formula, space group, case, theory, remark, result, measured
Ta2ZrN3, P-6m2, -, GGA-PBEsol, -, length of lattice vector a 2.962 Å; unit-cell parameter c 17.56 Å, -
monoclinic NbWSe4, No. 8, "free-standing 2D crystal, 1-layer", DFT-LDA, doubtful: it includes the strain energy of another functional's geometry, E_f -0.68 eV per atom, -
Ta2ZnSi, Pmmm, -, GGA-PBE, -, density of electronic states g(E) within roughly 0.4 eV on either side of the Fermi level 0.445 states/eV per atom, -
tetragonal ordered In0.75Ga0.25P, No. 115, "neutral Ga vacancy (V_Ga), +1.6% biaxial strain in the (001) plane of the ordered structure, 32-atom supercell, referenced to the pure elements", MACE-MPA-0 (machine-learned potential), -, ΔEf 2.82 eV, -
monoclinic AlB4P5, No. 8, "neutral B vacancy (V_B) (site 2 of 4), 30 atoms/cell", GGA-PBE, -, average displacement of first-nearest-neighbor atoms away from the defect site -0.095 Å; maximum change in position of a host atom 0.528 Å, -
Sc2InN3, P21/m, -, GGA-PBEsol, -, calculated Eg 1.20 eV, -
rhombohedral CoPd, No. 166, "(10-10) slab, film thickness 4.6 Å", GGA-PBEsol, -, electron work function 4.85 eV, -
Ga2Al3As3Sb2, Cm, "(010) surface, 8.4 Å film", GGA-PBE, -, E_vac − E_CBM 4.02 eV, -
trigonal Hf2TaC3, No. 164, "(10-10) slab, film thickness 5.6 Å", GGA-PBEsol, -, mean NN distance 2.096 Å; height difference between the highest and lowest nuclei in the film 4.296 Å; shortest interatomic contact 2.038 Å, -
rhombohedral AlBN2, No. 160, "(11-20) slab, film thickness 8.6 Å", revPBE, doubtful: it includes the strain energy of another functional's geometry, γ_surf 0.95 J/m^2, -
CuPt-ordered In0.5Ga0.5Sb, -, "(11-20) slab, film thickness 6.7 Å", HSE06+D3(BJ), -, ionization energy 4.92 eV, -
SrInAl2Sb, P3m1, "(11-20) surface, 6.8 Å film", DFT-LDA, doubtful, density of electronic states g(E) within roughly 0.2 eV on either side of the Fermi level 0.489 states/eV per atom, -
monoclinic Ca3MnO4, No. 12, -, rigid-ion Morse (force field), -, volume 13.0 Å³/atom, -
orthorhombic CoPtGeSi, No. 31, "(100) slab, film thickness 7.0 Å", r²SCAN, -, calculated Eg 0.00 eV, -
monoclinic Sr2CaTeO6, No. 14, "N-on-O substitution (N_O) (site 3 of 3), 4.17% N substitution", GGA-PBE, -, net magnetic moment of the simulation cell (spin only) 1 Bohr magnetons; largest on-site spin moment 0.881 Bohr magnetons, -
orthorhombic In3AsP2, No. 36, -, r²SCAN, doubtful: it includes the strain energy of another functional's geometry, E_f -0.38 eV per atom, -
rhombohedral ScGeSbTe4, No. 160, "Mg-on-Sb substitution (Mg_Sb), 1 out of 4", r²SCAN, -, density of electronic states g(E) within roughly 0.4 eV on either side of the Fermi level 0.111 states/eV per atom, -
trigonal PbSbAsO6, No. 163, -, GGA-PBEsol, -, E_f -1.39 eV per atom, -
trigonal ordered Hg0.25Mg0.75S0.75Se0.25, No. 156, "(11-20) slab, film thickness 8.3 Å", WC, -, E_vac − E_CBM 3.73 eV, -
CdH2O2, -, free-standing 2D crystal, r²SCAN, -, length of lattice vector a 3.520 Å; distance between the outermost atomic planes 4.138 Å, -
monoclinic GeSi2N4, No. 11, "(010) slab, film thickness 7.4 Å", GGA-PBEsol, -, mean NN distance 1.708 Å; height difference between the highest and lowest nuclei in the film 6.518 Å; shortest interatomic contact 1.610 Å, -
monoclinic ordered Ge0.5Si0.5O2, No. 13, "(001) slab, film thickness 4.7 Å", r²SCAN, doubtful: it includes the strain energy of another functional's geometry, γ_surf 0.77 J/m^2, -
trigonal ordered Sc0.5In0.5N, No. 156, "(11-20) slab, film thickness 7.1 Å", GGA-PBE, -, E_vac − E_CBM 3.19 eV, -
Pb2NbTiO6, Pmm2, -, r²SCAN, -, density of electronic states g(E) within roughly 0.4 eV on either side of the Fermi level 0.252 states/eV per atom, -
orthorhombic BAs, No. 42, -, rVV10, doubtful: the gap is so narrow that the bands may be crossed or inverted, calculated Eg 0.07 eV, BAs (F-43m): band gap = 1.8 eV (approximate value)
PbZnO2, P21/m, "(010) surface, 9.2 Å film", HSE06+D3(BJ), "doubtful: the cells may differ in a second way, such as a distortion that only some of them made, so their differences needn't come from the stated change", E_vac − E_CBM 2.44 eV, -
O3-NaRhO2, No. 166, "neutral Rh-on-Na antisite defect (Rh_Na), -3% biaxial strain in the (0001) plane, 28-atom supercell", HSE06@PBE, -, calculated maximum bandgap in the neighbourhood of the Fermi energy 2.667 eV; calculated electronic gap between occupied and empty levels 2.667 eV; net magnetic moment of the simulation cell (spin only) 2 Bohr magnetons; largest on-site spin moment 1.409 Bohr magnetons, "undoped NaRhO2 (R-3m): band gap = 1.8 eV (298 K, UV-vis diffuse reflectance)"
ordered BiSbSe2.5S0.5, -, free-standing 2D crystal, MACE-MPA-0 (machine-learned potential), -, mixing enthalpy ΔH_mix with respect to BiSbS3 and BiSbSe3 in the same 2D structure 2.884 meV per atom, -
Fe2PtPd, Pmmm, -, EAM (force field), -, shear modulus (VRH average) 57.69 GPa; E_Hill 156.9 GPa; VRH Poisson's ratio 0.360; aggregate compressional wave velocity VP 4.475 km/s; transverse acoustic velocity vT in polycrystalline form 2.091 km/s; Debye temperature ΘD from the average sound velocity 298.1 K, -
cubic Fe, No. 225, "(111) slab, film thickness 9.8 Å", WC, doubtful, electron work function 5.28 eV, Fe (Im-3m): work function = 4.81 eV ((111) face)
triclinic ordered Sn0.25Ge0.75Se0.25Te0.75, No. 1, "neutral Ge vacancy (V_Ge) (site 3 of 3), -1% biaxial strain in the (001) plane of the ordered structure, 32-atom supercell, referenced to the pure elements", SCAN, doubtful: it includes the strain energy of another functional's geometry, ΔEf 0.14 eV, -
2H-WTe2, -, "free-standing 2D crystal, 4-layer-thick film", rev-vdW-DF2, -, mean NN distance 2.736 Å; distance between the outermost atomic planes 24.78 Å; average layer spacing d_avg 7.045 Å, -